DFT results

Formula  Space group  System  Method  Remark  Highest-frequency Γ mode without LO–TO splitting [cm^-1]  lab value
D03 triiron aluminide  -  +2% biaxial strain in the (001) plane  SevenNet-0 (machine-learned potential)  without LO-TO splitting  333  -
LaAuS2  P21/m  -  PBEsol  without LO-TO splitting  391  -
intermetallic Mg2NiPd  Fm-3m  on the lattice of Mg2NiCu  LDA  without LO-TO splitting  330  -
Fe5Pt  Cmmm  -  HSE06  doubtful: the run may have ended in a false, metastable or unconverged electronic or spin state; without LO-TO splitting  283  -
intermetallic AuAgIn3Sn  Pmm2  -  r2SCAN  without LO-TO splitting  146  -
BiO6SbSr2  R-3  -  HSE06  without LO-TO splitting  700  -
ordered Sc0.8Ga0.2N  I4/m  -  PET-OMat-S (machine-learned potential)  without LO-TO splitting  553  -
disilicon dinitride oxide (Si2N2O)  Cmc2_1  -3% biaxial strain in the (010) plane  PBEsol  without LO-TO splitting  1084  -
Heusler Ru2SnZr  -  -1% biaxial strain in the (001) plane  MACE-MPA-0 (machine-learned potential)  without LO-TO splitting  216  -
yttrium gallium aluminum arsenide YGa2AlAs4  I-42m  -  r2SCAN  without LO-TO splitting  336  -
copper vanadium oxide CuV2O4  Fd-3m  -  PET-OMat-S (machine-learned potential)  not the ground state; without LO-TO splitting  573  -
intermetallic Pd2Cu3In3  P-62m  -  HSE06  without LO-TO splitting  194  -
omega-phase niobium metal  -  +3% uniaxial strain along [1-100], other dimensions held  GFN1-xTB (tight binding)  without LO-TO splitting  114  -
calcium aluminum selenide Ca2Al2Se5  P-3m1  -  rVV10  without LO-TO splitting  445  -
zinc(II) selenide (ZnSe)  R3m  -  PBEsol  without LO-TO splitting  242  ZnSe (zinc blende, F-43m): highest zone-centre phonon = 205 cm⁻¹ (powder, 300 K, Raman scattering)
AsInS3  Cmc2_1  -  HSE06+D3(BJ)  without LO-TO splitting  363  -
yttrium nickel zinc silicide Y2NiZnSi2  Pmm2  at 2.5 GPa  PET-OMat-S (machine-learned potential)  without LO-TO splitting  368  -
barium monoaluminate (BaAl2O4)  C2  -2.4% uniaxial strain along [001]  PBEsol  without LO-TO splitting  930  -
Hf3Mn2In  Cmmm  -  AM05  without LO-TO splitting  233  -
TiV2Si6  C222  -  PBEsol  without LO-TO splitting  426  -
Na3VS3Se  R3m  -  PBEsol  without LO-TO splitting  483  -
skippenite (Bi2Se2Te)  R-3m  -0.75% biaxial strain in the (0001) plane  r2SCAN+D3(BJ)  without LO-TO splitting  175  unstrained Bi2Se2Te (rhombohedral tetradymite-type, R-3m): highest zone-centre phonon = 159 cm⁻¹ (300 K, polarised micro-Raman)
tin zinc telluride Sn4ZnTe5  I4  -  r2SCAN  without LO-TO splitting  146  -
intermetallic PtNi3  R-3m  +3% shear strain between [1-100] and [0001]  PET-OMat-S (machine-learned potential)  without LO-TO splitting  282  -